When FeCoB2 [P21/m] (+4.5% uniaxial strain along [001]) is calculated with GGA-PBE, the magnetic moment is 0.3 Bohr magnetons per atom.
We ran DFT-LDA on YHfFe₄ [F4̄3m, No. 216] and found that its magnetic moment is 0.9 Bohr magnetons per atom.
We ran PBE+U on Mg₂Ni₂Nb₂O₉ [P3̄c1, No. 165] and found that its magnetic moment is 0.0 Bohr magnetons per atom.
We ran r²SCAN on MnCoTiO₄ [Cmcm, No. 63] and found that its magnetic moment is 0.3 Bohr magnetons per atom.
We ran r²SCAN on Mn₂HgSn [Pmmm, No. 47] (remark: not the ground state) and found that its magnetic moment is 2.0 Bohr magnetons per atom.
We ran GGA-PBEsol on Co2InGe [Fm-3m] and found that its magnetic moment is 0.3 Bohr magnetons per atom.
Experiment gives unstrained Cu2MnSnS4 (I-42m) a saturation moment per atom of 0.5875 μB (in a saturating field, 1.4 K, vibrating-sample magnetometry). We ran vdW-DF-cx on stannite Cu₂MnSnS₄ (biaxial ε∥ = +2.25%, (001) plane) and found that its magnetic moment is 0.6 Bohr magnetons per atom.
When NaCrMn₃O₈ [P1̄, No. 2] is calculated with HSE, the magnetic moment is 0.0 Bohr magnetons per atom.
When B2 FeAl is calculated with GGA-PBEsol, the magnetic moment is 0.4 Bohr magnetons per atom.
We ran GGA-PBE on KTiS₂ [R3̄m, No. 166] (biaxial ε∥ = -1.5%, (112̄0) plane) and found that its magnetic moment is 0.2 Bohr magnetons per atom.
We ran PBE+D3(BJ) on VSSe [P6̄m2, No. 187] (using the NbSSe cell parameters) and found that its magnetic moment is 0.3 Bohr magnetons per atom.
We ran HSE on rhombohedral V₂O₃ (+2% strain applied along the [11̄00] axis) and found that its magnetic moment is 0.0 Bohr magnetons per atom.
When MnNi [Amm2] (+1% uniaxial strain along [010]) is calculated with optB88-vdW, the magnetic moment is 0.0 Bohr magnetons per atom.
We ran GGA-PBE on CrFeCuGa [P4mm, No. 99] and found that its magnetic moment is 0.0 Bohr magnetons per atom.
When MnFeTi₂O₆ [R3, No. 146] (at p = 3 GPa) is calculated with GGA-PBEsol, the magnetic moment is 0.1 Bohr magnetons per atom.
We ran r²SCAN on NaNiTi₂O₆ [C222, No. 21] and found that its magnetic moment is 0.3 Bohr magnetons per atom.